DFT results

Task: estimate the SevenNet-0 (machine-learned potential) result for rhombohedral MoGeO₂ (R-3m) (-1% uniaxial strain along [11-20]).
Answer: energy relative to the unstrained structure 0.175 meV atom⁻¹ and uniaxial normal stress (compression negative) -0.437 GPa

Q: What does HSE06 give for trigonal Ba₃ZrAl₂O₉ (P-3m1)?
A: The mean atomic volume is 12.8 Å³/atom.

Task: estimate the GGA-PBEsol result for tetragonal AuAg₂Zn (P4/mmm).
Answer: computed energy band gap 0.00 eV

Task: estimate the optB88-vdW result for Ba3HfZrTiO9 (P3m1) (+2% biaxial strain in the (0001) plane).
Answer: mean atomic volume 14.7 Å³/atom

Task: estimate the HSEsol result for RuCoPbO6 (P312) (at 2 GPa) (remark: doubtful).
Answer: mean atomic volume 10.6 Å³/atom

Task: estimate the HSE06 result for cubic HfMnIrRh (F-43m).
Answer: magnetization M 1.26 μB per atom

Task: estimate the GGA-PBEsol result for orthorhombic Li₃ClI₂ (Imm2) (+1.5% biaxial strain in the (001) plane).
Answer: energy relative to the unstrained structure 0.503 meV atom⁻¹ and direction-averaged in-plane stress σ_ip (positive for tension) 0.190 GPa

Q: What does PET-OMat-S (machine-learned potential) give for cubic MgF₂ (Pa-3) (at 8 GPa)?
A: The mean atomic volume is 9.8 Å³/atom.
In the lab, MgF2 (P42/mnm) at ambient pressure shows a volume of 10.73 Å³/atom (diffraction).

Task: estimate the GGA-PBEsol result for cubic TiNiCuAl (F-43m).
Answer: electronic density of states near the Fermi level (within about 0.2 eV) 0.511 states/eV per atom and average Fermi velocity 3.154 10⁵ m/s

Task: estimate the HSE12 result for trigonal MgScTa (P3m1).
Answer: elastic Debye temperature θ_D 307.4 K

Q: What does HSE06 give for orthorhombic InGaAlP₃ (Imm2)?
A: The computed energy band gap is 2.25 eV.

Task: estimate the HSE06 result for monoclinic Cu₂NiSiS₃Te (Cm) (remark: doubtful).
Answer: computed energy band gap 0.79 eV